Within WC, Ta (Im-3m) is found to have a volume per atom of 17.8 Å^3/atom. Measurements on Ta (Im-3m) find a volume of 18.01 Å³/atom (diffraction).
Within PET-OMat-S (machine-learned potential), WMo (Cmmm) (biaxial ε$_{∥}$ = -2%, (010) plane) (remark: without LO-TO splitting) is found to have an ω$_{max}$(Γ) of 255 cm-1.
ZrMoGeSi$_{3}$ (Amm2) (under uniaxial strain of -2.25% in the [100] direction, other dimensions fixed) was studied in DFT (LDA), where its average DOS within approximately ±0.2 eV of the Fermi level equals 0.393 states/eV per atom.
Within PBEsol+D3(BJ), CdGeI$_{4}$ (Pm) (-0.75% strain applied along the [010] axis) is found to have a theoretical E$_{gap}$ of 1.71 eV.
PtZnSn$_{2}$ (P-3m1) was studied in DFT-r2SCAN, where its average DOS within approximately ±0.2 eV of the Fermi level equals 0.359 states/eV per atom and its mean Fermi speed equals 9.732 10⁵ m/s.
Within PET-OMat-S (machine-learned potential), NaY$_{3}$S$_{3}$TeSe (P-6) is found to have a volume per atom of 38.8 Å^3/atom.
β-germanium nitride (P6$_{3}$/m) (P63 starting geometry) was studied in DFT-PBEsol, where its ΔE (vs. I-43d phase) equals -48.60 meV/atom.
Ta2W2MoN5 (P3m1) was studied in TPSS (remark: doubtful: it includes the strain energy of another functional's geometry), where its heat of formation equals -0.55 eV per atom.
Within DFT-PBEsol, AuPb$_{4}$ (Ccce) ([100]–[001] shear strain: +1.5%) is found to have an average DOS within approximately ±0.2 eV of the Fermi level of 0.500 states/eV per atom and a shear component of the stress tensor of 0.209 GPa.
A 2D slab of AuGaSSe was studied in DFT-PBE, where its average DOS within approximately ±0.2 eV of the Fermi level equals 0.570 states/eV per atom.
Within PET-MAD-S 1.6 (machine-learned potential), a sheet of RuOCl2 (+1% biaxial strain in its plane) (remark: without LO-TO splitting) is found to have an ω$_{max}$(Γ) of 793 cm-1.
LaBiFe$_{2}$O$_{6}$ (R3) was studied in DFT (LDA), where its theoretical E$_{gap}$ equals 0.89 eV. Experimentally, LaBiFe2O6 (orthorhombic perovskite, Pnma) has a band gap of 2.17 eV (ceramic, UV-Vis-NIR diffuse reflectance).